First-principles data

Within DFT (r2SCAN), ReC2 (space group P63/mmc) is found to have an atomic volume of 9.7 A^3/atom.

Within PET-OMAD-S+D3(BJ) (machine-learned potential), wurtzite InN (space group No. 186) is found to have an atomic volume of 15.2 A^3/atom. When it is measured, the volume is 15.39 Å³/atom (diffraction).

WMoTe4 (space group Pm) (-2% biaxial strain in the (001) plane) was studied in PBE+D3(BJ), where its atomic volume equals 24.3 A^3/atom.

GaInO3 (space group No. 148) (biaxial ε∥ = -1.6%, (0001) plane) was studied in MACE-MPA-0 (machine-learned potential), where its atomic volume equals 11.3 A^3/atom. In the lab, unstrained GaInO3 (P63/mmc) shows a volume of 11.42 Å³/atom (diffraction).

Al10MoW (space group No. 149) was studied in EAM (force field), where its atomic volume equals 17.0 A^3/atom.

InGa4AlSb6 (space group P3m1) was studied in DFT (LDA), where its atomic volume equals 28.9 A^3/atom.

rock-salt AlN (biaxial ε∥ = -3%, (110) plane) was studied in DFT (r2SCAN), where its atomic volume equals 7.9 A^3/atom. Experimentally, unstrained AlN (P63mc) has a volume of 10.43 Å³/atom (diffraction).

Within DFT (PBE), Sn2AuPd2Cu (space group No. 164) (at p = 7.5 GPa) is found to have an atomic volume of 16.7 A^3/atom.

NaH (space group Fm-3m) was studied in DFT (PBEsol), where its atomic volume equals 13.8 A^3/atom. In experiments on NaH (Fm-3m), the volume is 14.53 Å³/atom (diffraction).

Within MACE-MPA-0 (machine-learned potential), AlGaCo2 (space group No. 123) is found to have an atomic volume of 11.8 A^3/atom.

Within rigid-ion Morse (force field), Ni3CoO4 (space group No. 10) (under uniaxial strain of -1.5% in the [100] direction) is found to have an atomic volume of 9.2 A^3/atom.

GaBi (space group P63/mmc) was studied in DFT (PBEsol), where its atomic volume equals 25.6 A^3/atom.